DFT results

| Compound | Symmetry | Case | Functional | Atomic volume [A^3/atom] | measured |
|---|---|---|---|---|---|
| Co₃Cu | I4/mmm | - | MEAM (force field) | 11 | - |
| WMo₃N₄ | P1̄ | - | PBE | 10 | - |
| Hf₅C₄N | R3̄m | - | MACE-MPA-0 (machine-learned potential) | 12 | - |
| TaNbW₂ | P2/m | - | PBEsol | 16 | - |
| Ga₆AsSb₅ | Cm | under biaxial strain of +1% in the (001) plane | r2SCAN | 28 | - |
| theta-TaN | - | - | revTPSS | 11 | volume = 10.78 Å³/atom (diffraction) |
| rock-salt NaI | - | external pressure of 2 GPa | SevenNet-0 (machine-learned potential) | 31 | NaI (Fm-3m) at ambient pressure: volume = 33.90 Å³/atom (diffraction) |
| AgNa₃O₂ | R3̄m | - | LDA | 19 | AgNa3O2 (Ibam): volume = 14.68 Å³/atom (diffraction) |